First-principles data

crystal & symmetry & case & theory & remark & result & experimental value \\
\hline
CoCu & P6$_{3}$/mmc, hexagonal & - & SevenNet-l3i5 (machine-learned potential) & - & volume 11.5 Å³/atom & - \\
ordered W$_{0.6}$Mo$_{0.4}$Si$_{2}$ & C2/m, monoclinic & -0.5% strain applied along the [001] axis & DFT (PBEsol) & - & longest distance from Si to its first shell of neighbours 2.625 Å; mean transverse strain 0.094 % & - \\
Ba$_{2}$HfO$_{6}$Pb & P4/mmm, tetragonal & uniaxial ε_[001] = +2.4%, ε$_{⊥}$ = 0 & PET-OMAD-S+D3(BJ) (machine-learned potential) & - & energy relative to the unstrained cell 6.757 meV/atom; uniaxial stress, positive in tension 5.834 GPa & - \\
tetragonal perovskite lead(II) titanate & - & +1.2% strain applied along the [100] axis & DFT (PBE) & without LO-TO splitting & highest zone-center phonon 748 cm-1 & unstrained PbTiO3 (tetragonal perovskite, P4mm): highest zone-centre phonon = 626.8 cm⁻¹ (ceramic, 300 K, unpolarised Raman) \\
B$_{2}$CaO$_{6}$Sn & R$\bar{3}$, rhombohedral & 12 GPa & DFT (PBE) & - & electron effective mass 0.75 m_e & - \\
BiSbSeTe2 & - & sheet & HSE06 hybrid DFT & doubtful & electron affinity 4.39 eV & - \\
ordered Mg$_{0.25}$Cd$_{0.25}$Zn$_{0.5}$O & P3m1, trigonal & +1% isotropic strain within the (11$\bar{2}$0) plane & DFT (PBE) & - & theoretical smallest direct gap 0.595 eV & - \\
AlO$_{6}$Pb$_{2}$Ta & Pmm2, orthorhombic & - & PET-OMat-S (machine-learned potential) & - & volume 12.6 Å³/atom & - \\
GeO$_{2}$Zn & Pmn2$_{1}$, orthorhombic & - & DFT (PBE) & - & electron effective mass 0.53 m_e & - \\
ordered Hf$_{0.25}$Ti$_{0.75}$O$_{2}$ & I$\bar{4}$2m, tetragonal & - & DFT (PBEsol) & - & lowest optical phonon at the zone centre (negative if imaginary) -89.36 cm⁻¹; mean electronic relative permittivity 7.071; long-wavelength refractive index (mean over directions) 2.659; birefringence (extraordinary less ordinary index) -0.340 & - \\
ordered Hf$_{0.5}$Zr$_{0.5}$S$_{2}$ & P$\bar{3}$m1, trigonal & +1.5% isotropic strain within the (0001) plane & PBE+D3(BJ) & - & volume 22.2 Å³/atom & - \\
ZrGeTe & P4/nmm & +2.4% uniaxial strain along [001] & PBE+D3(BJ) & - & mean transverse strain -0.769 % & - \\